How well do first-principles methods describe Sr5Rh14B10 (Fmmm)?

Volume
- calculated, r2SCAN: 13.76 Å³/atom
- expt.: 13.74 Å³/atom (diffraction)